r²SCAN run on monoclinic Ni10SnGe (C2/m, #12) finished: D_calc = 9.433 g/cc, mean nearest-neighbor separation = 2.470 Å, lattice constant a = 7.255 Å, b = 7.166 Å, cell parameter along the c axis = 5.571 Å, angle between the a and c axes of the conventional cell = 108.9 °
r²SCAN run on SrB2Se4 (Cccm) finished: D_calc = 4.423 g/cc, mean nearest-neighbor separation = 2.233 Å, lattice constant a = 5.540 Å, b = 10.72 Å, cell parameter along the c axis = 10.75 Å, average distance from the Se site to its 2 nearest neighbors = 2.075 Å
PBEsol run on rhombohedral In4BSb5 (R3m, #160) finished: D_calc = 5.735 g/cc, mean nearest-neighbor separation = 2.656 Å, lattice constant a = 4.437 Å, cell parameter along the c axis = 54.97 Å, average distance from the B site to its 4 nearest neighbors = 2.543 Å
r²SCAN run on trigonal Mg2HgZn3Te6 (P3m1, #156) finished: D_calc = 5.336 g/cc, mean nearest-neighbor separation = 2.699 Å, lattice constant a = 4.448 Å, cell parameter along the c axis = 21.99 Å, average distance from the Te site to its 4 nearest neighbors = 2.734 Å
PBEsol run on tetragonal CeCuOS (P4/nmm, #129) finished: D_calc = 6.816 g/cc, mean nearest-neighbor separation = 2.338 Å, lattice constant a = 3.838 Å, cell parameter along the c axis = 8.326 Å, average distance from the S site to its 4 nearest neighbors = 2.373 Å; vs experimental value: a = 3.923, c = 8.348 Å (diffraction)
r²SCAN run on Mg3RhAg2 (P4/mmm) finished: D_calc = 6.404 g/cc, mean nearest-neighbor separation = 2.771 Å, lattice constant a = 3.153 Å, cell parameter along the c axis = 10.21 Å, average distance from the Rh site to its 8 nearest neighbors = 2.668 Å
r²SCAN run on tetragonal TiNi4Al5 (P4/mmm, #123) finished: D_calc = 5.509 g/cc, mean nearest-neighbor separation = 2.512 Å, lattice constant a = 2.860 Å, cell parameter along the c axis = 15.39 Å, average distance from the Ti site to its 8 nearest neighbors = 2.821 Å
r²SCAN run on tetragonal Zr4PdLi (P4/mmm, #123) finished: D_calc = 6.400 g/cc, mean nearest-neighbor separation = 2.969 Å, lattice constant a = 3.297 Å, cell parameter along the c axis = 11.41 Å, average distance from the Li site to its 12 nearest neighbors = 3.124 Å
PBEsol run on tetragonal CuGeAs2 (I-42d, #122) finished: D_calc = 5.643 g/cc, mean nearest-neighbor separation = 2.361 Å, lattice constant a = 5.554 Å, cell parameter along the c axis = 10.91 Å, average distance from the Cu site to its 4 nearest neighbors = 2.330 Å
r²SCAN run on tetragonal ZrTaSi (P4/nmm, #129) finished: D_calc = 9.159 g/cc, mean nearest-neighbor separation = 2.744 Å, lattice constant a = 3.829 Å, cell parameter along the c axis = 7.427 Å, average distance from the Zr site to its 5 nearest neighbors = 2.814 Å
PBEsol run on VFeCoGe (F-43m) finished: D_calc = 8.662 g/cc, mean nearest-neighbor separation = 2.457 Å, lattice constant a = 5.675 Å, average distance from the Ge site to its 8 nearest neighbors = 2.457 Å
r²SCAN run on rhombohedral Zr2GeC (R-3m, #166) finished: D_calc = 6.704 g/cc, mean nearest-neighbor separation = 2.457 Å, lattice constant a = 3.367 Å, cell parameter along the c axis = 20.22 Å, average distance from the Ge site to its 12 nearest neighbors = 3.114 Å
PBEsol run on orthorhombic W2Mo2Al3Pt (Cmm2, #35) finished: D_calc = 11.52 g/cc, mean nearest-neighbor separation = 2.631 Å, lattice constant a = 5.379 Å, b = 9.063 Å, cell parameter along the c axis = 4.940 Å, average distance from the Al site to its 12 nearest neighbors = 2.774 Å
r²SCAN run on CsKS (R-3m) finished: D_calc = 2.850 g/cc, mean nearest-neighbor separation = 3.240 Å, lattice constant a = 5.461 Å, cell parameter along the c axis = 27.62 Å, average distance from the S site to its 8 nearest neighbors = 3.383 Å
r²SCAN run on rhombohedral CdHg4Zn3Se8 (R3m, #160) finished: D_calc = 6.750 g/cc, mean nearest-neighbor separation = 2.554 Å, lattice constant a = 4.214 Å, cell parameter along the c axis = 83.64 Å, average distance from the Se site to its 4 nearest neighbors = 2.595 Å
r²SCAN run on rhombohedral Sn2Pb3Si3 (R3m, #160) finished: D_calc = 6.815 g/cc, mean nearest-neighbor separation = 2.725 Å, lattice constant a = 3.757 Å, cell parameter along the c axis = 56.40 Å, average distance from the Pb site to its 4 nearest neighbors = 3.294 Å